Calculated properties

Compound, Space group, System, Method, Remark, Computed VBM–CBM gap [eV], experiment
B₄Nb₃, Immm, +3% [010]/[001] shear strain, HISS, -, 0.0, "unstrained B4Nb3 (Immm): band gap = 0 eV (metallic, no gap)"
Al₄NiSc₃, Im-3m, -, WC, -, 0.0, -
N₄Sc₂Ti₃, P-3m1, with the lattice vectors of Sc₂Hf₃N₄, BEEF-vdW, -, 0.0, -
In6WO12, R-3, "+3% biaxial strain in the (0001) plane, other dimensions held", r2SCAN meta-GGA, -, 2.2, -
CdGa2O4, Fd-3m, on the lattice of ZnGa2O4, BEEF-vdW, -, 2.2, "unstrained CdGa2O4 (Fd-3m): band gap = 3.5 eV (powder, diffuse reflectance)"
CsO₈RbSrTe₂, R3m, -, TASK, -, 4.4, -
Al₇As₃P₃Sb, R3m, -, GW (G0W0@r2SCAN), -, 1.0, -
ordered Pt₃Si₀.₅Ge₁.₅, C2/m, +1.6% strain applied along the [100] axis, HSE06 hybrid DFT, -, 0.0, -
Ta2Sn2S7Se, P3m1, -0.75% uniaxial strain along [11-20], r2SCAN+D3(BJ), -, 0.0, -
La₂MgO₆Si, R-3, -, HSE06 hybrid DFT, -, 5.4, -
Pb₆S₂SeTe₃, C2/m, -, HSE06 hybrid DFT, -, 1.0, -
ε1-Cu3Ge, Pmmn, +1.5% biaxial strain in the (001) plane, MS0, -, 0.0, -
Ga₃Ge₃S₂Sb₃Se, P31m, "+2% [11-20] uniaxial strain, lateral dimensions fixed", HSE06+D3(BJ), -, 0.7, -
AlAsO₄ (aluminum orthoarsenate), I-4, under biaxial strain of +2% in the (001) plane, MS-PBEl, -, 4.8, -
CuLaMgZn, F-43m, -, r2SCAN meta-GGA, -, 0.0, -
AlNb₂W, P4/mmm, -, HSE06 hybrid DFT, -, 0.0, -
ordered Sn₀.₅Si₀.₅O₂, Cmmm, -, v2-sregTM, -, 2.6, -
FePd₅Ru₂, I4/mmm, -, PBEsol+DMFT, not the ground state, 0.0, -
AuMnNNi₂, P4/mmm, -, r2SCAN+rVV10, -, 0.0, -
LiS (dilithium disulfide), P-6m2, -, TASK, -, 0.6, -
As₂BaLi₄, R-3m, -, MVS, -, 1.3, -
AlB2-type chromium diboride, -, under biaxial strain of +0.75% in the (11-20) plane, r2SCAN meta-GGA, -, 0.0, "unstrained CrB2 (P6/mmm): band gap = 0 eV (a metal, no gap)"
HfPt, P2₁/m, -, HSE06 hybrid DFT, -, 0.0, -
N₂SiSr, I-42d, -, r2SCAN+rVV10, -, 3.8, "N2SiSr (P21/c): band gap = 4.2 eV (powder, diffuse reflectance)"